Calculated properties

CuBO2 (space group I-42d) was studied in r2SCAN+U, where its density equals 5.48 g/cm³. triclinic K$_{12}$(AsO$_5$)(AsO$_4$)$_3$ (space group No. 1) was studied in HSE06, where its theoretical least direct gap equals 4.70 eV and its theoretical band gap with spin-orbit coupling equals 4.70 eV. Within r2SCAN, orthorhombic calcium cobalt iron oxide Ca$_2$CoFeO$_5$ (space group No. 46) is found to have a density of 4.15 g/cm³, an energy above competing phases of 49 meV/atom and a cohesive energy of 5.36 eV/atom. Within r2SCAN, a (110) slab of cubic silicon(IV) sulfide (SiS$_2$) (space group No. 224) is found to have a surface energy of 0.03 J/m². orthorhombic ordered Sn$_{0.125}$Si$_{0.875}$ (space group No. 63) was studied in r2SCAN+rVV10, where its bulk modulus equals 87 GPa. orthorhombic CaY$_2$Sb$_2$Te (space group No. 71) was studied in r2SCAN, where its bulk modulus equals 53 GPa. Within r2SCANh, triclinic AuZn$_{16}$Ge$_8$Si$_8$As$_{31}$ (space group No. 1) is found to have a theoretical band gap with spin-orbit coupling of 0.94 eV and an energy above competing phases of 19 meV/atom. Within HSE06, orthorhombic CsCeZnSe$_2$S (space group No. 63) is found to have a theoretical band gap of 3.11 eV. Within r2SCAN, tetragonal intermetallic Co$_2$Ni$_2$Pt$_5$ (space group No. 123) is found to have a formation energy of -0.13 eV per atom. Within r2SCAN, monoclinic nickel trialuminide (NiAl$_3$) (space group No. 12) is found to have a net magnetic moment of 0.00 μB per atom. The (0001) surface of Sc9Zr10N20 (space group R-3m) was studied in r2SCAN, where its surface energy equals 0.16 J/m². Hf2GeO6 (space group I41/a) was studied in HSE06, where its theoretical least direct gap equals 6.21 eV and its theoretical band gap with spin-orbit coupling equals 6.18 eV. Within HSE06, orthorhombic dibarium titanate (Ba$_2$TiO$_4$) (space group No. 42) is found to have a volume of 15.3 Å³ per atom. Measurements on Ba2TiO4 (P21/c) find a volume of 17.61 Å³/atom (diffraction). Within HSE06, VO(AsO4) (space group Pnma) is found to have a theoretical band gap of 3.59 eV. Within r2SCAN+rVV10, orthorhombic strontium zincate (SrZnO$_2$) (space group No. 62) is found to have a volume of 13.6 Å³ per atom. Measurements on SrZnO2 (Pnma) find a volume of 13.90 Å³/atom (diffraction). A (001) slab of monoclinic lanthanum tantalum carbide La$_2$Ta$_2$C$_3$ (space group No. 12) was studied in r2SCAN, where its surface energy equals 0.78 J/m².